First-principles data

We ran SevenNet-0 (machine-learned potential) on an ultrathin sheet of AgCrP2Se6 (uniaxially strained in-plane by +2.4%, normal to a shortest lattice vector) and found that its energy relative to the unstrained cell is 1.458 meV/atom and its uniaxial stress, positive in tension is 0.553 N/m.

When molybdenum diboride (MoB2) (P63/mmc, #194) (external pressure of 16 GPa) is calculated with rSCAN, the density of states within about 0.4 eV of the Fermi level is 0.254 states/eV per atom.

When cubic CsO4Cl (biaxially strained by +2.4% in the (111) plane) is calculated with GGA-PBE, the energy relative to the unstrained cell is 0.591 meV/atom and the mean in-plane stress, positive in tension is 0.325 GPa.

We ran GGA-PBE on In5P3As2 (R3m, #160) and found that its density is 4.900 g/cm³, its mean distance to the nearest neighbour is 2.600 Å, its lattice constant a is 4.279 Å, its lattice constant c is 52.39 Å and its mean distance from the In site to its 4 nearest neighbours is 2.620 Å.

We ran r²SCAN on SbVP2Br2 (P-6m2) and found that its density of states within about 0.2 eV of the Fermi level is 0.491 states/eV per atom.

When rock-salt niobium monocarbide (Fm-3m, #225) is calculated with r²SCAN, the bulk modulus is 311 GPa. Measurements on it find a bulk modulus of 281 GPa (powder, synchrotron X-ray diffraction in a diamond anvil cell to 38 GPa).

We ran GGA-PBE on titanium nickel arsenide (TiNi4As2) (P42/mnm, #136) and found that its volume is 13.1 Å³ per atom.

When barium strontium titanium oxide (Ba2SrTi3O9) (P-3m1, #164) (uniaxially strained by -3% along [11-20], zero transverse strain) is calculated with GGA-PBE, the energy relative to the unstrained cell is 12.46 meV/atom and the uniaxial stress, positive in tension is -10.35 GPa.

When zinc-blende ZnSe is calculated with GGA-PBE, the bulk modulus is 57 GPa. Measurements on ZnSe (F-43m) find a bulk modulus of 62.4 GPa.

We ran HSE on ScGe2TaO6 (Fm-3m) (at 4.5 GPa) and found that its computed smallest direct gap is 2.863 eV.

We ran GGA-PBEsol on BTO (BaTiO3) (Pm-3m, #221) (in the SrTiO3 lattice) (remark: without LO-TO splitting) and found that its highest zone-center phonon frequency is 516 cm⁻¹. As measured, unstrained BaTiO3 (P4mm) has a highest zone-centre phonon of 515 cm⁻¹ (single crystal, Raman).

When SnHgSeTe (Pmm2) is calculated with GGA-PBEsol, the bulk modulus is 39 GPa.

We ran r²SCAN on IrCoGeSi (P21, #4) (-2% strain applied along the [001] axis) and found that its lattice constant a is 4.615 Å, its lattice constant b is 4.762 Å, its lattice constant c is 4.662 Å, its density is 11.41 g/cm³, its mean distance to the nearest neighbour is 2.327 Å and its shortest distance from Si to its first shell of neighbours is 2.290 Å.

When wurtzite boron phosphide (biaxially strained by -1% in the (0001) plane) is calculated with SCAN (remark: without LO-TO splitting), the highest zone-center phonon frequency is 846 cm⁻¹. Experiment gives unstrained BP (zinc blende, F-43m) a highest zone-centre phonon of 794 cm⁻¹ (300 K, Raman scattering).

We ran r²SCAN on WNi2Al intermetallic (Fm-3m, #225) (in the TiNi2Al lattice) and found that its density of states within about 0.2 eV of the Fermi level is 0.581 states/eV per atom, its mean Fermi velocity is 4.292 10⁵ m/s and its largest spin moment on one atom is 0.000 μB.

We ran AM05 on osmium nickel silicide (OsNi2Si) (Fm-3m, #225) (in the FeNi2Si lattice) and found that its net magnetic moment is 0.00 μB per atom.